When InCdCaNaBr6 [#146] is calculated with DFT-r2SCAN, the volume per atom is 32 A^3/atom.
We ran DFT-HSE06 on VNbF6 [#139] and found that its volume per atom is 17 A^3/atom.
When β-GaS [#194] is calculated with PET-OMat-S+D3(BJ) (machine-learned potential), the volume per atom is 21 A^3/atom. Measurements on GaS (P63/mmc) find a volume of 21.57 Å³/atom (diffraction).
When Hg3Zn3Se5Te [#156] is calculated with AM05, the volume per atom is 27 A^3/atom.
When ordered PtSn0.75Si0.25S [#1] is calculated with DFT-r2SCAN, the volume per atom is 19 A^3/atom.
When ordered In0.25Ga0.75P0.75Sb0.25 [#156] (+0.8% equibiaxial strain in (11-20)) is calculated with DFT-r2SCAN, the volume per atom is 24 A^3/atom.
We ran optPBE-vdW on PbCu2Te3 [#44] and found that its volume per atom is 31 A^3/atom.
When La6InPb3 [Pmm2] is calculated with vdW-DF-cx, the volume per atom is 33 A^3/atom.
We ran DFT-r2SCAN on HgZnSe2 [Cm] (at 4 GPa) and found that its volume per atom is 24 A^3/atom.
When In2Pb2STe4 [#164] is calculated with rev-vdW-DF2, the volume per atom is 31 A^3/atom.
When AuAgTi6 [#200] is calculated with PET-MAD-S 1.6 (machine-learned potential), the volume per atom is 17 A^3/atom.
We ran DFT-PBEsol on Hf2PbSiO8 [Cmm2] and found that its volume per atom is 12 A^3/atom.